HSE predicts that TlPb₃Cu₂GaSiO₈ (space group P1̄) (temperature: 300) has a lattice thermal conductivity along the c axis at 300 K (BTE, HSE06) of 0.35 W/(m·K). HSE predicts that beta-VO(PO4) (space group Pnma) (temperature: 300) has a lattice thermal conductivity along the c axis at 300 K (BTE, HSE06) of 2.55 W/(m·K). HSE gives CsSc₂SbO₆ (space group R3̄) (temperature: 300) a lattice thermal conductivity along the c axis at 300 K (BTE, HSE06) of 1.15 W/(m·K). HSE gives delafossite CuGaO2 (space group R-3m) (temperature: 300) a lattice thermal conductivity along the c axis at 300 K (BTE, HSE06) of 44.54 W/(m·K) and a HSE06 isotope effect P = κ_pure/κ_nat − 1 on the lattice thermal conductivity at 300 K of 1.7 %. HSE gives Ir₄Ga₈Si (space group Cmce) (temperature: 300) a lattice thermal conductivity along the c axis at 300 K (BTE, HSE06) of 4.61 W/(m·K) and a HSE06 isotope effect P = κ_pure/κ_nat − 1 on the lattice thermal conductivity at 300 K of 0.4 %. HSE predicts that LiLaPt₂O₄ (space group P4₂/mmc) (temperature: 300) has a lattice thermal conductivity along the c axis at 300 K (BTE, HSE06) of 13.63 W/(m·K). HSE predicts that iron trigallide (space group P4₂/mnm) (temperature: 300) has a lattice thermal conductivity along the c axis at 300 K (BTE, HSE06) of 6.36 W/(m·K). In the lab, it shows a thermal conductivity of 3.2 W/(m K) (300 K, less the electrons' part, lattice part). HSE predicts that zircon-type NbBO₄ (temperature: 300) has a lattice thermal conductivity along the c axis at 300 K (BTE, HSE06) of 49.60 W/(m·K). HSE predicts that PdPtS2 (space group Pmmm) (temperature: 300) has a lattice thermal conductivity along the c axis at 300 K (BTE, HSE06) of 53.04 W/(m·K). HSE gives titanium orthosilicate (space group Cmmm) (temperature: 300, grain: 20) a lattice thermal conductivity along the c axis at 300 K (BTE, HSE06) of 36.03 W/(m·K). HSE predicts that Be₂GeSiN₄ (space group Pc) (temperature: 300) has a lattice thermal conductivity along the c axis at 300 K (BTE, HSE06) of 79.50 W/(m·K). HSE predicts that ZnGa₂SnN₄ (space group I4̄) (temperature: 300) has a lattice thermal conductivity along the c axis at 300 K (BTE, HSE06) of 65.39 W/(m·K). HSE predicts that Mg₂NbO₂F₃ (space group Pmn2₁) (temperature: 300) has a lattice thermal conductivity along the c axis at 300 K (BTE, HSE06) of 10.00 W/(m·K). HSE gives potassium cuprate(III) (space group Cmcm) (temperature: 300) a lattice thermal conductivity along the c axis at 300 K (BTE, HSE06) of 14.94 W/(m·K). HSE predicts that Ag2TiO3 (space group P63cm) (temperature: 300) has a lattice thermal conductivity along the c axis at 300 K (BTE, HSE06) of 2.24 W/(m·K). HSE predicts that CoSc₃O₆ (space group R3̄) (temperature: 300) has a lattice thermal conductivity along the c axis at 300 K (BTE, HSE06) of 19.09 W/(m·K). HSE predicts that SnGe₅Si₄ (space group I4̄) (temperature: 300) has a lattice thermal conductivity along the c axis at 300 K (BTE, HSE06) of 39.06 W/(m·K). HSE predicts that Mg₂BN₂Cl (space group P6̄m2) (temperature: 300) has a lattice thermal conductivity along the c axis at 300 K (BTE, HSE06) of 5.47 W/(m·K). HSE predicts that gallium monosulfide (space group P2/m) (temperature: 300) has a lattice thermal conductivity along the c axis at 300 K (BTE, HSE06) of 5.58 W/(m·K). When GaS (P63/mmc) is measured, the thermal conductivity is 10 W/(m K) (single crystal, in the basal plane, 295 K, steady-state heat flow). HSE predicts that dibarium germanate (space group P2₁/c) (temperature: 300) has a lattice thermal conductivity along the c axis at 300 K (BTE, HSE06) of 0.85 W/(m·K). HSE predicts that RbTaN₂ (space group Pna2₁) (temperature: 300) has a lattice thermal conductivity along the c axis at 300 K (BTE, HSE06) of 1.40 W/(m·K). HSE gives ZnBe₂O₃ (space group Imm2) (temperature: 300) a lattice thermal conductivity along the c axis at 300 K (BTE, HSE06) of 36.50 W/(m·K). HSE gives BaAu2SiTe4 (space group I222) (temperature: 300) a lattice thermal conductivity along the c axis at 300 K (BTE, HSE06) of 0.48 W/(m·K). HSE gives delafossite copper scandium oxide (space group R3̄m) (temperature: 300, grain: 20) a lattice thermal conductivity along the c axis at 300 K (BTE, HSE06) of 47.09 W/(m·K).